First-principles data

Q: What does r2SCAN+D3(BJ) give for AgClINa (P4/mmm)?
A: The computed energy band gap is 0.76 eV.

Task: estimate the PBEsol result for H₄Li₂Pt (I4/mmm).
Answer: compression modulus 36 GPa

Q: What does GW (G0W0 from PBE) give for O₂Ti (P4₂/nmc) (same cell size and shape as HfO₂)?
A: The computed smallest direct gap is 3.192 eV.
In experiments on unstrained O2Ti (anatase, I41/amd), the smallest direct gap is 3.98 eV (experiment quoted from earlier work).

Q: What does RPBE give for antifluorite Na₂S ((001) in-plane biaxial strain of -1.6%)?
A: The volume per atom is 24.6 A^3/atom.
In experiments on unstrained Na2S (Fm-3m), the volume is 23.39 Å³/atom (diffraction).

Q: What does WC give for WMoO6 (P21/m) (+3% biaxial strain in the (001) plane, other dimensions held)?
A: The conduction-band effective mass is 0.78 m0.

Q: What does PBEsol give for paraelectric Bi₂O₉SrTa₂ (I4/mmm) ((001) in-plane biaxial strain of -3%)?
A: The computed smallest direct gap is 2.299 eV.
Experimentally, unstrained Bi2O9SrTa2 (Cmc21) has a band gap of 3.94 eV (photoconductivity).

Q: What does PBEsol give for ordered Mg₀.₅Zn₀.₅WO₄ (P2) ((001) in-plane biaxial strain of -1%) (remark: doubtful)?
A: The hole effective mass (harmonic mean over directions) is 2.194 m0.

Task: estimate the PBE result for As₂B₃Sb (Imm2) (same cell size and shape as B₃P₂Sb).
Answer: Debye temperature Θ_D from the average sound velocity 621.6 K

Q: What does PBEsol give for CdLi₂Pt (F-43m)?
A: The volume per atom is 15.6 A^3/atom.

Q: What does MS2 give for ordered In₀.₂₅Ga₀.₇₅P (R3m) ((0001) in-plane biaxial strain of -1.5%)?
A: The conduction-band effective mass is 0.35 m0.

Q: What does PBEsol give for LaLiO₈W₂ (I-4)?
A: The conduction-band effective mass is 1.90 m0.

Q: What does PET-MAD-S 1.6 (machine-learned potential) give for KScMg2F8 (Cm) (remark: without LO-TO splitting)?
A: The highest phonon wavenumber at q = 0 (without LO–TO splitting) is 619 1/cm.

Task: estimate the PBE result for NiPdSi (P-62m) ((11-20) in-plane biaxial strain of +1%).
Answer: ε_⊥ (normal to the (11-20) plane) -1.158 %

Q: What does PBEsol give for PtSi₄Ti₃ (Pm) ((001) in-plane biaxial strain of -1.5%)?
A: The volume per atom is 14.4 A^3/atom.

Task: estimate the PBE result for MnO₂ (Fd-3m).
Answer: ρ 4.312 g/cm3, average nearest-neighbor distance 1.919 Å, a-axis lattice constant 8.121 Å and average nearest-neighbor distance at the 3-coordinate O site 1.919 Å
In experiments on it, a = 8.029 Å (spinel (λ)). In experiments on MnO2 (phase not stated), the density is 5026 kg/m³ (298 K).

Q: What does r2SCAN give for KNiPS₄ (P4₂/mnm) (under biaxial strain of +3% in the (001) plane, other dimensions fixed) (remark: doubtful)?
A: The hole effective mass (harmonic mean over directions) is 4.463 m0.